At the r²SCAN level, substitutional Sn on the As site (Sn_As) in AlGa2AsSb2 in C222, #21 (x_Sn = 12.5%) shows a lattice parameter a of 6.013 Å, a cell parameter along the b axis of 17.99 Å, a lattice parameter c of 6.011 Å, a mean dopant–neighbour distance over the 4 closest atoms of 2.625 Å and a relative change in volume per atom of 0.963 %.

According to r²SCAN, substitutional In on the Pd site (In_Pd) in NiPdScSi3 in C2/m, #12 (1-in-8 replacement) has a lattice parameter a of 5.470 Å, a cell parameter along the b axis of 5.468 Å, a lattice parameter c of 12.45 Å, a mean dopant–neighbour distance over the 8 closest atoms of 2.667 Å and a relative change in volume per atom of 1.266 %.

At the r²SCAN level, substitutional Cs on the Ba site (Cs_Ba) in AgYBaTe3 in Cmcm, #63 (1-in-6 replacement) shows a lattice parameter a of 4.512 Å, a cell parameter along the b axis of 15.34 Å, a lattice parameter c of 11.51 Å, a mean dopant–neighbour distance over the 10 closest atoms of 3.784 Å and a relative change in volume per atom of 1.093 %.

In experiments on GeSe (Pnma), a = 10.82, b = 3.85, c = 4.4 Å (diffraction, on the paper's own axes) and the density is 5.6 g/cm³. According to r2SCAN+rVV10, alpha-GeSe in Pnma, #62 has a lattice parameter a of 11.03 Å, a cell parameter along the b axis of 3.805 Å, a mass per unit volume of 5.312 g/cm^3, a mean distance to the closest neighbouring atom of 2.554 Å and an average bond length from Ge to its 3 closest atoms of 2.561 Å.

According to r²SCAN, substitutional C on the N site (C_N) (site 4 of 7) in Al2B5N7 in R3m, #160 (x_C = 3.57%) has a lattice parameter a of 2.722 Å, a lattice parameter c of 47.06 Å, a mean dopant–neighbour distance over the 3 closest atoms of 1.664 Å and a relative change in volume per atom of 0.459 %.

At the r²SCAN level, substitutional Sn on the Mo site (Sn_Mo) in β-MoB2 (1-in-8 replacement) shows a lattice parameter a of 3.013 Å, a lattice parameter c of 21.42 Å, a mean dopant–neighbour distance over the 10 closest atoms of 2.488 Å and a relative change in volume per atom of 2.624 %.

According to PBEsol, Sb substituting for Pb (site 2 of 3) in Pb4SSe3 in Imm2 (1 in 16) has a lattice parameter a of 6.040 Å, a cell parameter along the b axis of 12.09 Å, a lattice parameter c of 6.063 Å, a mean dopant–neighbour distance over the 6 closest atoms of 2.927 Å and a relative change in volume per atom of -0.341 %.

According to HSE06, substitutional Pb on the Ge site (Pb_Ge) in chalcopyrite ZnGeAs2 (1-in-10 replacement) has a lattice parameter a of 5.724 Å, a lattice parameter c of 11.31 Å, a mean dopant–neighbour distance over the 4 closest atoms of 2.663 Å and a relative change in volume per atom of 1.658 %.

At the HSE06 level, substitutional Ge on the B site (Ge_B) in Sr3B2O6 in R-3c, #167 (1-in-8 replacement) shows a lattice parameter a of 9.092 Å, a lattice parameter c of 12.79 Å, a mean dopant–neighbour distance over the 3 closest atoms of 1.765 Å and a relative change in volume per atom of 1.913 %.

According to PBEsol, BeLi2Ge in Imm2, #44 has a lattice parameter a of 4.109 Å, a cell parameter along the b axis of 4.110 Å, a lattice parameter c of 5.810 Å, a mass per unit volume of 3.233 g/cm^3, a mean distance to the closest neighbouring atom of 2.516 Å and an average bond length from Ge to its 8 closest atoms of 2.516 Å.

According to r2SCAN+D3(BJ), Zr2HfSSe5 in P3m1, #156 has a lattice parameter a of 3.757 Å and a lattice parameter c of 18.36 Å.

According to r²SCAN, substitutional Sn on the Al site (Sn_Al) (site 1 of 4) in Al8CaSr3 in P3m1, #156 (1-in-24 replacement) has a lattice parameter a of 5.831 Å, a lattice parameter c of 9.478 Å, a mean dopant–neighbour distance over the 6 closest atoms of 3.050 Å and a relative change in volume per atom of 0.903 %.

At the PBEsol level, Ta4N3 in Fmmm, #69 (remark: doubtful: the k-mesh, or the interpolation on it, may be too coarse) shows a lattice parameter a of 6.153 Å and a cell parameter along the b axis of 6.174 Å.

According to HSE06, SnHg2Rb2I4 in I4/mmm, #139 has a lattice parameter a of 9.056 Å, a lattice parameter c of 9.219 Å, a mass per unit volume of 5.265 g/cm^3, a mean distance to the closest neighbouring atom of 3.270 Å and a shortest interatomic distance of 3.015 Å.

According to r²SCAN, In7As6Sb in P1, #1 has a lattice parameter a of 8.727 Å, a cell parameter along the b axis of 9.761 Å and a lattice parameter c of 11.55 Å.

At the r2SCAN+D3(BJ) level, SiSSe in C2/m, #12 shows a lattice parameter a of 11.32 Å, a cell parameter along the b axis of 5.677 Å and a lattice parameter c of 5.641 Å.

At the r²SCAN level, Na substituting for Pt (site 3 of 3) in Pt3Al in P4/mbm (8.33% Na) shows a lattice parameter a of 5.469 Å, a lattice parameter c of 7.967 Å and a relative change in volume per atom of 0.975 %.

According to r²SCAN, Al3PdCa3Ge2 in P-62m, #189 has a lattice parameter a of 6.964 Å, a lattice parameter c of 4.370 Å, a mass per unit volume of 4.096 g/cm^3, a mean distance to the closest neighbouring atom of 2.803 Å and an average bond length from Ca to its 15 closest atoms of 3.291 Å.

At the r2SCAN+rVV10 level, MoW3Te8 in Imm2 shows a lattice parameter a of 3.546 Å, a cell parameter along the b axis of 28.45 Å and a lattice parameter c of 6.142 Å.

At the r²SCAN level, SnZr4C2Se in P-6m2, #187 shows a lattice parameter a of 3.432 Å and a lattice parameter c of 13.59 Å.

According to PBEsol, Fe substituting for Mn (site 1 of 2) in Mn3Ge in I4/mmm (1 in 24) has a lattice parameter a of 3.663 Å, a lattice parameter c of 6.995 Å, a mean dopant–neighbour distance over the 12 closest atoms of 2.542 Å and a relative change in volume per atom of -0.337 %.

According to r²SCAN, Ba5SbP2 in Fmmm, #69 has a lattice parameter a of 12.57 Å, a cell parameter along the b axis of 12.58 Å and a lattice parameter c of 15.40 Å.

In experiments on ULi6O6 (R-3m), a = 8.338, c = 7.352 Å (diffraction). According to HSE06, ULi6O6 in R-3m, #166 has a lattice parameter a of 8.343 Å and a lattice parameter c of 7.338 Å.

According to PBEsol, Sn2Pb2MgTe5 in Cm, #8 has a lattice parameter a of 7.708 Å, a cell parameter along the b axis of 4.454 Å, a lattice parameter c of 18.27 Å, a mass per unit volume of 7.028 g/cm^3, a mean distance to the closest neighbouring atom of 3.094 Å and an average bond length from Mg to its 6 closest atoms of 3.012 Å.